crystal, symmetry, case, functional, remark, result, lab value
B4SbAsP2, Pm, +4.5% shear strain between [010] and [001], TASK, -, calculated smallest direct gap 0.856 eV, -
monoclinic ordered GaP0.6As0.4, "C2, #5", "under biaxial strain of -3% in the (010) plane, other dimensions fixed", rSCAN, -, calculated smallest direct gap 2.095 eV, "GaP0.6As0.4 (alloy, F-43m): smallest direct gap 2.16 eV (polycrystal, 1e+17 carriers per cm³, 300 K, electroreflectance)"
rhombohedral In6BSb7, "R3, #146", -, GW (G0W0 from r²SCAN), -, calculated smallest direct gap 0.382 eV, -
Sr3ZnS4, P4/mmm, -, HSE06, -, calculated smallest direct gap 2.548 eV, -
CaHF, P4/nmm, -, TPSS, -, calculated smallest direct gap 3.138 eV, -
orthorhombic ordered Cd0.2Hg0.4Zn0.4S, "C2221, #20", -, HSE12s, -, calculated smallest direct gap 1.589 eV, -
orthorhombic In3PAs2, "Imm2, #44", under biaxial strain of +1.6% in the (001) plane, r2SCAN, -, calculated smallest direct gap 0.211 eV, "unstrained In3PAs2 (alloy, F-43m): band gap 0.7 eV (0 K, transmission edge and photoluminescence)"
rhombohedral indium gallium nitride InGa6N7, "R3, #146", -, HSE06, -, calculated smallest direct gap 2.512 eV; hole mass (harmonic mean over directions) 0.382 m_e, -
YInHf2O7, Imma, on the lattice of YInIr2O7, BLYP, -, calculated smallest direct gap 1.527 eV, -
rhombohedral CaPbTl2Se2I2, "R3m, #160", -, mTASK, -, calculated smallest direct gap 2.849 eV, -
hexagonal SrHOF, "P63mc, #186", -, MVS, -, calculated smallest direct gap 5.812 eV, -
BaSrAl4S8, C222, -, TPSSh, -, calculated smallest direct gap 4.821 eV, -
Sr2Cu2O5, Pbam, -2.4% uniaxial strain along [100], HSEsol, doubtful, calculated smallest direct gap 0.692 eV, -
GaSH, Amm2, on the lattice of GaSF, SCAN+rVV10, -, calculated smallest direct gap 3.297 eV, -
rhombohedral ScSbLa2O6, "R3, #146", -, HSE06, -, calculated smallest direct gap 3.694 eV, -
LiNbO3-type ZnPbO3, -, -, HSE06, -, calculated smallest direct gap 1.130 eV, -
monoclinic C7H4Br2O, "P21, #4", -, r²SCAN+D3(BJ), -, calculated smallest direct gap 2.726 eV, -
La4HF3Cl8, Imm2, -, HSE12, -, calculated smallest direct gap 5.949 eV, -
orthorhombic Cl3F, "Cmc21, #36", -, HSE06+D3, -, calculated smallest direct gap 4.580 eV; hole mass (harmonic mean over directions) 4.989 m_e, -
monoclinic ordered InHf0.5Zr0.5F5, "Cm, #8", -, PBEsol, -, calculated smallest direct gap 3.545 eV, -
hexagonal BTe3O3F15, "P63/m, #176", "under biaxial strain of +3% in the (0001) plane, other dimensions fixed", PBEsol+D3(BJ), -, calculated smallest direct gap 4.404 eV, -
rhombohedral Mg4Pb3S6Se, "R3m, #160", -, HSE06, -, calculated smallest direct gap 1.861 eV, -
tetragonal BaLaS2F, "P4/nmm, #129", -, HSE06, -, calculated smallest direct gap 1.347 eV, -
C8H6S2, P21/c, +3.6% shear strain between [001] and [010], PBEsol+D3(BJ), -, calculated smallest direct gap 2.553 eV, -